MnF3·3H2O (P21/c): theory against experiment

Volume. Calculations give 9.25 Å³/atom with r2SCAN+U+rVV10. Experiment gives 9.83 Å³/atom (293 K, diffraction).